Ag2Mn3(P2O7)2 (P-1): calculated and measured properties

Volume. Calculations give 11.9 Å³/atom with r2SCAN+U. Experiment gives 12.12 Å³/atom (diffraction).